Simulation summary

Crystal	Symmetry	System	experiment	Theory	Remark	Highest spin magnetic moment among all atomic sites [μ_B]
ramsdellite MnO2	-	-	MnO2 (rutile, P42/mnm): ordered moment 2.34 μB (for Mn, neutron scattering)	PBEsol	not the ground state	2.766
orthorhombic PbSnF4	C2221	antimony incorporated on the tin sublattice (SbSn), 1-in-4 replacement	-	r2SCAN	-	0.261
ilmenite NiTiO3 (0001)	R-3	4.6 Å slab	-	PBEsol+U	-	1.692
rhombohedral Al4P3Sb	R3m	sulfur incorporated on the phosphorus sublattice (SP) (site 1 of 3), 1-in-12 replacement	-	HSE06	-	0.037
orthorhombic TbLaTe6	Amm2	2D sheet, 2L	-	r2SCAN	not the ground state	5.957
rhombohedral Li2MgMn3O8	R-3m	-	Li2MgMn3O8 (cation-ordered cubic spinel, P4332): ordered moment 3 μB (powder, for Mn, 1.8 K, SQUID magnetisation isotherm up to 7 T)	PBE	-	2.466
hexagonal Rb3Cr2Cl9	P63/mmc	-	-	r2SCAN	-	2.648
monoclinic Rb2GeSe3	C2/m	iodine incorporated on the selenium sublattice (ISe) (site 1 of 3), 5.56% I doping	-	PBEsol	-	0.135
spinel CoRh2O4	-	-	ordered moment 3.11 μB (for Co, at 4 K, by neutron diffraction, on a powder)	PBE	-	2.436
L12 MnPt3 (111)	-	15.6 Å slab	-	r2SCAN	-	4.194
monoclinic Hf2TiVO8	Pm	-	-	PBEsol	-	0.686
cubic MoCoSi	F-43m	-	-	PBE	-	0.350
tetragonal NaCuO	I4/mmm	cobalt incorporated on the copper sublattice (CoCu), 1-in-12 replacement	-	PW91	-	1.739
tetragonal CoRu	P4/mmm	-	-	PBEsol	doubtful	0.298
double perovskite Sr2CuTeO6	-	-	ordered moment 0.69 μB (for Cu, at 1.5 K, by neutron diffraction)	PBEsol+D3	-	0.600
D03-ordered Fe3Al	-	-	ordered moment 2.2 μB (for Fe, Fe site with eight Fe neighbours)	LDA	-	2.190